DFT results

crystal & symmetry & case & functional & remark & result & experiment \\
\hline
HfSSe & P3m1 & - & rev-vdW-DF2 & without LO-TO splitting & highest Γ-point phonon frequency 295 1/cm & - \\
Hg$_{2}$STe & Cm & - & SevenNet-0 (machine-learned potential) & - & ΔE$_{f}$ -0.14 eV per atom & - \\
HgZn$_{3}$Te$_{4}$ & P6$_{3}$mc & - & Stillinger-Weber (force field) & - & average volume per atom 29.6 Å³/atom & - \\
NiSi$_{2}$ (nickel disilicide) & Fm-3m & - & GGA-PBE & - & cell parameter a 5.444 Å; density 4.728 g/cm3; average nearest-neighbor distance 2.358 Å; shortest Si–neighbor distance in the first coordination shell 2.358 Å; largest Si–ligand distance in the first coordination shell 2.358 Å & a = 5.406 Å (cubic Fm-3m, diffraction), density = 4.8 g/cm³ (300 K) \\
LiAgCO3 & P1 & P1 order with 67% unlike pairs & MACE-MPA-0 (machine-learned potential) & doubtful: it relaxed to a cell whose proportions differ from the given one's by over 8% & bulk modulus 31 GPa & - \\
C & Fd-3m & -1% biaxial strain in the (001) plane & PBE+D4 & - & conduction-band effective mass 0.39 m_0 & unstrained C (diamond, Fd-3m): electron mass = 0.386 m_e (single crystal, conductivity, time-resolved cyclotron resonance) \\
Ag2BiPO6 & R3 & +1.2% uniaxial strain along [0001] & SevenNet-l3i5 (machine-learned potential) & - & average volume per atom 13.4 Å³/atom & - \\
zinc-blende tin carbide & - & under uniaxial strain of -0.8% in the [110] direction & HSE06@PBE & - & computed direct gap E$_{g}$,dir 1.522 eV & - \\